Q: What does PET-OMAD-S+D3(BJ) (machine-learned potential) give for wurtzite gallium(III) nitride in P63mc ((10-10) biaxial strain, ε_∥ = +2.4%, ε_⊥ = 0)?
A: The lowest optical phonon at the zone centre (negative if imaginary) is 131.7 cm⁻¹.

Q: What does PBE+D3 give for sodium metaaluminate (NaAlO2) in R-3m?
A: The volume is 11.1 Å³/atom.

Task: estimate the PBE result for La3Ag in P63/mmc (remark: doubtful: it includes the strain energy of another functional's geometry).
Answer: formation energy 0.03 eV/atom

Q: What does r2SCAN give for W3HfSe6Te2 in P3m1 (remark: doubtful: it includes the strain energy of another functional's geometry)?
A: The formation energy is -0.60 eV/atom.

Task: estimate the PBE result for RuRhAg2 in P4/mmm.
Answer: density of states within about 0.2 eV of the Fermi level 1.778 states/eV per atom and mean Fermi velocity 2.418 10⁵ m/s

Task: estimate the PBEsol result for a sheet of CrSSe.
Answer: density of states within about 0.2 eV of the Fermi level 0.785 states/eV per atom, spin polarisation near the Fermi level 88.13 % and largest spin moment on one atom 2.177 μB

Q: What does PBE give for NbCo2Al in P4/mmm?
A: The elastic constant C13 is 145.5 GPa, the elastic constant C33 is 289.7 GPa, the elastic constant C44 is 116.2 GPa, the Poisson's ratio (Hill average) is 0.295, the longitudinal speed of sound in a polycrystal is 6.411 km/s and the transverse speed of sound in a polycrystal is 3.454 km/s.

In experiments on Cu2O (Pn-3m), the volume is 12.96 Å³/atom (diffraction).
Q: What does r2SCAN give for Cu2O in Pn-3m?
A: The volume is 12.9 Å³/atom.

Task: estimate the PBE result for ZrFeP in Pnma.
Answer: calculated gap between filled and empty bands at the mesh's k-points, which can be wider than the band gap (0 if under 0.1 eV) 0.00 eV

Q: What does SevenNet-l3i5 (machine-learned potential) give for Ti4Cr3N7 in C2/m?
A: The shear modulus (Hill average) is 84.80 GPa, the Young's modulus (Hill average) is 225.9 GPa, the Poisson's ratio (Hill average) is 0.332, the longitudinal speed of sound in a polycrystal is 7.723 km/s, the transverse speed of sound in a polycrystal is 3.876 km/s and the elastic Debye temperature is 614.1 K.

In experiments on Si3N4 (P63/m), the formation enthalpy is -828 kJ/mol (powder, 298.15 K, fluorine combustion calorimetry).
Task: estimate the vdW-DF-cx result for beta-silicon nitride (starting from the P63 structure) (remark: doubtful: it includes the strain energy of another functional's geometry).
Answer: formation energy -1.35 eV/atom

Task: estimate the r2SCAN result for hcp Al in P63/mmc (+1% biaxial strain in the (0001) plane).
Answer: density of states within about 0.2 eV of the Fermi level 0.387 states/eV per atom and mean Fermi velocity 15.32 10⁵ m/s

Q: What does PBEsol give for GeSiO4 in P321 (+2% biaxial strain in the (0001) plane)?
A: The volume is 17.3 Å³/atom.

As measured, unstrained SnS2 (berndtite, P-3m1) has a band gap of 2.1 eV.
Q: What does HSE06@PBE give for 2H-SnS2 in P-3m1 (-2.4% biaxial strain in the (0001) plane)?
A: The calculated band gap is 2.13 eV.

Task: estimate the PBEsol result for YNi3 in Pm-3m.
Answer: bulk modulus 135 GPa

Task: estimate the r2SCAN+D3(BJ) result for Zn2PF in P-6m2.
Answer: volume 16.4 Å³/atom

Q: What does LDA give for Sr2MnFeO6 in P4/mmm?
A: The magnetic moment is 0.63 μB/atom.

Q: What does PET-OMat-S (machine-learned potential) give for ordered Zn0.5Cd0.5SiO3 in Cm (+0.75% biaxial strain parallel to (010))?
A: The volume is 10.1 Å³/atom.

Q: What does PET-MAD-S 1.6 (machine-learned potential) give for Sn2ZnTe3 in P-3m1?
A: The shear modulus (Hill average) is 15.65 GPa, the Young's modulus (Hill average) is 41.90 GPa, the elastic constant C11 is 59.23 GPa, the elastic constant C12 is 37.95 GPa, the elastic constant C13 is 31.18 GPa and the elastic constant C33 is 70.77 GPa.

Task: estimate the HSE06@PBE result for ordered Sn0.5Si0.25Ge0.25O2 in I-4.
Answer: calculated smallest direct gap 3.401 eV

Task: estimate the PBE result for Pd8GeSi7 in Pm.
Answer: density 7.631 g/cm³, mean distance to the nearest neighbour 2.465 Å, lattice constant a 5.683 Å, lattice constant b 3.451 Å, lattice constant c 12.43 Å and β of the conventional cell 90.00 °

In the lab, SiC (phase not stated) shows a formation enthalpy of -65 kJ/mol (298 K).
Task: estimate the PBEsol result for 24R-SiC in R3m.
Answer: formation energy -0.27 eV/atom

In experiments on unstrained NaF (Fm-3m), the band gap is 11.5 eV.
Task: estimate the GW (G0W0@PBE) result for rock-salt sodium fluoride ([110] axis strained uniaxially by +2%).
Answer: calculated band gap 10.26 eV

Task: estimate the r2SCAN result for NiSnSb2 in R3m.
Answer: density of states within about 0.2 eV of the Fermi level 0.602 states/eV per atom and mean Fermi velocity 5.894 10⁵ m/s